DFT results

According to hybrid DFT (HSE06), dehydroxylated pyrophyllite (Al2Si4O11) in P-1 has a calculated direct gap E_g^dir of 6.13 eV.
According to hybrid DFT (HSE06), Li2CaHfF8 in I-4 has a calculated direct gap E_g^dir of 9.51 eV, a mass per unit volume of 4.63 g/cm³ and a signed distance to the hull of all other phases (positive above) of -11 meV atom⁻¹.
At the DFT (r2SCAN) level, Pt₄CuAl₃ in Im3̄m shows an enthalpy of formation of -0.83 eV atom⁻¹.
According to DD-r²SCANH with spin-orbit coupling, MgZn₂BeTe₄ in I4̄ has a calculated VBM–CBM gap of 2.94 eV.
According to DFT (r2SCAN), thallium tungstate in Fd3̄m has a total magnetic moment per atom of 0.00 Bohr magnetons per atom.
At the r²SCAN+U+rVV10 level, MoBr3 in P63/mcm shows a total magnetic moment per atom of 0.00 Bohr magnetons per atom.
According to DFT (r2SCAN), Li₆NbPS₈ in Pm has a V/N of 20.8 Å^3/atom.
At the hybrid DFT (HSE06) level, LiAg₂SbS₃ in Cc shows a calculated VBM–CBM gap of 2.03 eV.
At the r²SCAN+U level, MnTcO₃ in R3̄ shows a largest atom-resolved magnetic moment of 4.09 μB, a net magnetization of 0.00 T and an energy of the lowest non-ferromagnetic order relative to the ferromagnetic state of -40 meV per magnetic atom.
According to DFT (r2SCAN), Fe2P-type CoNiP has a mass per unit volume of 7.81 g/cm³, a signed distance to the hull of all other phases (positive above) of -35 meV atom⁻¹, an atomisation energy per atom of 4.76 eV atom⁻¹ and a Fermi-level density of states of 0.28 per eV per atom.
According to DFT (r2SCAN), CaPt₂Ge₂ in P4/nmm has an enthalpy of formation of -0.80 eV atom⁻¹.
At the r²SCAN+rVV10 level, RbCoI₃ in Pm3̄m shows a mass per unit volume of 5.01 g/cm³, a signed distance to the hull of all other phases (positive above) of 132 meV atom⁻¹ and an atomisation energy per atom of 2.76 eV atom⁻¹.
According to DFT (r2SCAN), EuPdAl₄ in Cmcm has a largest atom-resolved magnetic moment of 6.72 μB, a net magnetization of 0.00 T, an absolute DOS spin polarization at E_F of 0.0 % and an energy of the lowest non-ferromagnetic order relative to the ferromagnetic state of -25.7 meV per magnetic atom.
At the r²SCAN+rVV10 level, TlCuAu₄S₃ in Ibam shows a total magnetic moment per atom of 0.00 Bohr magnetons per atom.
According to DFT (r2SCAN), LuY3O6 in R-3 has a mass per unit volume of 6.07 g/cm³, a signed distance to the hull of all other phases (positive above) of 14 meV atom⁻¹ and an atomisation energy per atom of 7.23 eV atom⁻¹.
At the DFT (r2SCAN) level, elpasolite Rb₂NaYF₆ shows a mass per unit volume of 3.84 g/cm³, a signed distance to the hull of all other phases (positive above) of 2 meV atom⁻¹ and an atomisation energy per atom of 4.77 eV atom⁻¹.
According to DFT (PBE), Nb₃NiB₃ in Cmcm has a total magnetic moment per atom of 0.00 Bohr magnetons per atom.
At the r²SCAN+U level, LiMnCl₄ in Fdd2 shows a transport spin polarization for the optimal current direction of 0.0 %, a maximum altermagnetic splitting ΔE_max of 0.00 eV, a mean altermagnetic band splitting of 0.000 eV and an energy by which the lowest altermagnetic ordering is favored over its best non-AM competitor of -17.5 meV per magnetic atom.
According to r²SCAN+rVV10, PaUO4Cl2 in Cm has a V/N of 19.3 Å^3/atom.
According to r²SCANh, orthorhombic potassium niobate has a total magnetic moment per atom of 0.00 Bohr magnetons per atom.
At the DFT (r2SCAN) level, HfMoIr₆ in Fm3̄m shows a total magnetic moment per atom of 0.00 Bohr magnetons per atom.
At the DFT (r2SCAN) level, dysprosium(III) sulfide in R32 shows a V/N of 26.8 Å^3/atom. As measured, Dy2S3 (Pnma) has a volume of 21.40 Å³/atom (diffraction).
At the G₀W₀@r²SCAN, before the exciton level, MgZnS₂ in Pmc2₁ shows a calculated fundamental gap from G0W0 without electron–hole interaction of 4.48 eV.
At the DFT (PBE) level, LaLu3O6 in Pmc21 shows a V/N of 14.2 Å^3/atom.
At the rev-vdW-DF2 level, Hf3Te2S4 in P-3m1 shows a V/N of 24.4 Å^3/atom.
According to DFT (r2SCAN), Rb₂CuTaS₄ in Fddd has an enthalpy of formation of -1.28 eV atom⁻¹.
According to r²SCANh, CuCr2Se3Cl in P41 has a mass per unit volume of 5.15 g/cm³.
According to PBEsol+DMFT at 600 K with a fixed double counting, paramagnetic, ScFe₂Co₃ in P6/mmm (double counting: fixed, kelvin: 600) has a DMFT-calculated electronic gap of the paramagnet of 0.0 eV, a largest long-time local moment (z component, paramagnetic DMFT) of 1.8 μB and a highest DMFT-calculated instantaneous local moment along the quantization axis of 2.35 μB.
At the hybrid DFT (HSE06) level, NaGaBr2Cl2 in Fmm2 shows a calculated VBM–CBM gap of 5.05 eV.
At the DFT (r2SCAN) level, Gd₂NH₃ in P3̄m1 shows a mass per unit volume of 8.41 g/cm³, a signed distance to the hull of all other phases (positive above) of -8 meV atom⁻¹, an atomisation energy per atom of 4.36 eV atom⁻¹ and a Fermi-level density of states of 0.02 per eV per atom.
According to DFT (PBEsol), Ba₂CaMoO₆ in I4/m has a calculated direct gap E_g^dir of 2.28 eV.
At the r²SCAN+D4 level, IrSeBr in F4̄3m shows a V/N of 24.4 Å^3/atom.